DFT results

| Crystal | Symmetry | System | Theory | Remark | Computed VBM–CBM gap [eV] | experiment |
|---|---|---|---|---|---|---|
| SrBPO5 | P3121 | - | HSE06 | - | 7.46 | - |
| CuCrAs2S6 | P-31c | - | HSE06 | - | 1.46 | - |
| Hg2Au3In3Te8 | P-4 | - | HSE06 | - | 0.00 | - |
| NaLi2AsO4 | Pmn21 | - | r2SCAN+rVV10 | - | 4.87 | - |
| orthorhombic Ca₅Ge₂As₆ | Pbam | - | HSE06 | - | 0.45 | - |
| Ga3SiCN3 | P3m1 | - | HSE06 | - | 3.46 | - |
| Mg2Mn2Ta2O9 | P-3c1 | - | HSE06 | - | 4.11 | - |
| α-lead tetragermanate | - | - | HSE06 | - | 5.11 | - |
| alpha-MnMoO4-type chromium orthovanadate | C2/m | - | HSE06 | - | 3.84 | CrVO4 (orthorhombic CrVO4-type (phase III), Cmcm): band gap = 2.62 eV (powder, 300 K, optical absorption) |
| CaAgF5 | P-1 | - | r²SCAN | - | 0.56 | - |
| TlMg24Al15N32 | P1 | no spin | r2SCANh | - | 3.46 | - |
| orthorhombic Al₈GeO₁₄ | Pmc2₁ | - | r²SCAN | - | 2.69 | - |
| MgBeSn2As4 | I-4 | - | HSE06 | - | 1.23 | - |
| LuNi₂ Laves phase | Fd3̄m | - | r²SCAN | - | 0.00 | - |
| monoclinic Ti₃Sn₅S₁₂ | Pm | - | r2SCAN+rVV10 | - | 0.47 | - |
| tetragonal Pr₂Ti₂O₅S₂ | I4/mmm | - | HSE06 | 4f levels left out | 2.05 | - |